Compound	Space group	System	experiment	Method	Remark	Result
Ba₂ZrTiN₄	P4mm	C_N (next to 1 Zr), substitution level 1/16	-	r2SCAN	-	largest spin moment on one atom 0.337 μB
LaAgZn₂(1 1 0) surface	Fm3̄m	thickness t = 7.2 Å	-	r2SCAN	-	surface energy 0.88 J/m2
Pt₅S₄Se₃Te₃	P3m1	v_Te[0] (site 2 of 3), simulation box of 45 atoms	-	SOGGA	doubtful: the average over energy may be far from the value at the Fermi level itself, and can even change the other way	density of states within about 0.4 eV of the Fermi level 0.328 states/eV per atom
MoRu₃	Cmcm	-	-	HSE06	-	calculated band gap 0.00 eV
Ba₃InO	R3̄m	-	-	r2SCAN	-	density of states within about 0.4 eV of the Fermi level 0.750 states/eV per atom
Pd₂NiIn₃	P4/mmm	-	-	PBEsol	-	volume 16.4 Å³/atom
InGaAl2P4	I-4	Cd substituting for Al (site 2 of 2), 1 in 10	-	HSE06	-	calculated widest gap near the Fermi level 2.204 eV; calculated gap between filled and empty levels 0.000 eV
MgAg₂Zn	P4/mmm	-	MgAg2Zn (Fm-3m): volume = 16.78 Å³/atom (diffraction)	r2SCAN	-	volume 16.6 Å³/atom
ZrPt₆Ag	P4/mmm	Zn_Pt (next to 4 Ag and 8 Pt), dopant: Zn, 16.7%	-	r2SCAN+SOC	-	density of states within about 0.4 eV of the Fermi level 0.412 states/eV per atom
Rh₂NiGa₃	P4/mmm	Zn_Ga (14-fold site), substitution level 1/12	-	vdW-DF2	doubtful: it includes the strain energy of another functional's geometry	substitution energy -0.57 eV
TiNbAlN	P6̄m2	Nb_Al[0] (next to 6 Al and 6 Nb), simulation box of 32 atoms	-	r2SCAN	-	density of states within about 0.4 eV of the Fermi level 0.442 states/eV per atom
HfTi₂V₂N₅(0 0 1) surface	I4/mmm	thickness t = 10.6 Å	-	r2SCAN	-	mean distance to the nearest neighbour 2.048 Å; distance between the film's outermost nuclei 8.723 Å; shortest distance between two atoms 1.966 Å